First-principles data

* AgAlO2 [P6_3/mmc, no. 194], -1.2% biaxial strain in the (11-20) plane: DFT (LDA) strain energy per atom 4.771 meV per atom, direction-averaged in-plane stress σ_ip (positive for tension) -6.007 GPa
* BeZn2Se2Te [P3m1, no. 156], +0.75% biaxial strain in the (10-10) plane: hybrid DFT (HSE06) calculated band gap 1.57 eV
* V6Ga2C [I4/mmm, no. 139]: DFT (r2SCAN) (remark: doubtful: the cell's symmetry or starting geometry may have kept it from a lower structure) N(E) within ~0.2 eV of E_F 0.793 states/eV per atom
* ScNi2Si3 [I4/mmm, no. 139], +1% uniaxial strain along [100]: DFT (r2SCAN) N(E) within ~0.4 eV of E_F 0.455 states/eV per atom, strain energy per atom 0.763 meV per atom, uniaxial stress (tension positive) 1.813 GPa
* stannite Cu2HgGeS4 [I-42m], -1% biaxial strain in the (110) plane: DFT-PBEsol strain energy per atom 1.682 meV per atom, direction-averaged in-plane stress σ_ip (positive for tension) -1.394 GPa
* NaCl-type TbTe, -2% biaxial strain in the (110) plane: DFT-PBEsol V/N 28.4 Å3/atom [experiment: unstrained TbTe (Fm-3m): volume = 28.51 Å³/atom (diffraction)]
* V3Co [Pm-3n]: MEAM (force field) V/N 12.9 Å3/atom
* KPdAu3C6N6 [P312, no. 149]: DFT (r2SCAN) a-axis lattice constant 6.699 angstrom, cell parameter along the c axis 8.054 angstrom, ρ 4.735 g cm⁻³, average nearest-neighbour interatomic distance 1.469 angstrom
* Mg2Cu4SiGeS6Se2 [Cm, no. 8], at 5 GPa: DFT (r2SCAN) reciprocal of the direction-averaged inverse hole effective mass 0.612 m_0
* V7Zn [I4/mmm, no. 139]: DFT-PBEsol C33 251.6 GPa, C44 27.87 GPa, isotropic Poisson ratio (VRH) 0.396, longitudinal sound speed in the polycrystalline material 5.994 km s⁻¹, transverse wave speed c_T in a polycrystalline solid 2.489 km s⁻¹, Debye temperature (elastic) 356.2 K
* Ag3AlGa2S6 [P31m], P31m order with 33% unlike pairs: hybrid DFT (HSE06) calculated band gap 1.93 eV
* ScAl3BN5 [R3m, no. 160]: PET-OMAD-S (machine-learned potential) (remark: without LO-TO splitting) ω_max(Γ) 1054 1/cm
* anatase TiO2, -1% biaxial strain in the (001) plane: B3LYP calculated band gap 4.10 eV [experiment: unstrained TiO2 (anatase, I41/amd): band gap = 3.3 eV (approximate value)]
* Y3TaO7 [Cmcm, no. 63], +4.5% shear strain between [001] and [100]: PET-OMAD-S (machine-learned potential) strain energy per atom 7.732 meV per atom, shear component of the stress tensor 4.249 GPa
* CdN3 [P2_1/c, no. 14], at 4 GPa: PET-OMat-S+D3(BJ) (machine-learned potential) V/N 13.6 Å3/atom
* hcp Ar [P63/mmc]: HSE06+D3 electron band mass 0.60 m_0 [experiment: Ar (solid, Fm-3m): electron mass = 0.45 m_e (from Wannier series of CH3I impurity, impurity exciton spectra)]